Simulation summary

r2SCAN+SOC gives YAu [Cmcm] an atomic volume of 23.6 Å³ per atom. Experimentally, YAu (Pm-3m) has a volume of 22.54 Å³/atom (diffraction).
r2SCAN0 gives the point defect V_Mo⁰ (site 3 of 3) in WMo₃S₃Te₅ [Pm] (supercell of 24 atoms) a calculated largest energy gap near the Fermi level of 0.974 eV and a calculated energy of the lowest unoccupied state relative to the highest occupied state of 0.974 eV.